DFT results

[optPBE-vdW] orthorhombic SiS2 (Ibam) (remark: without LO-TO splitting): top optical phonon = 594 cm-1; vs lab value: highest zone-centre phonon 630 cm⁻¹ (bulk chain structure of edge-sharing tetrahedra, Raman)
[PBEsol] alpha-AgGaO2 (R-3m), -3% uniaxial strain along [1-100]: lattice constant c = 18.62 Å, density = 7.401 g/cm³, mean distance to the nearest neighbour = 1.993 Å, shortest distance from Ga to its first shell of neighbours = 1.963 Å, longest distance from Ga to its first shell of neighbours = 2.002 Å, mean transverse strain = 0.744 %; vs lab value: unstrained AgGaO2 (3-layer polytype, R-3m): a = 2.989, c = 18.534 Å (powder)
[r2SCAN] Li2K2SeTe (P4mm, no. 99), -1.2% uniaxial strain along [110]: lattice constant a = 4.639 Å, lattice constant c = 7.536 Å, density = 3.058 g/cm³, mean distance to the nearest neighbour = 2.943 Å, shortest distance from Te to its first shell of neighbours = 2.810 Å, longest distance from Te to its first shell of neighbours = 2.810 Å
[r2SCAN] NbSi4C5 (Imm2, no. 44): calculated band gap = 0.00 eV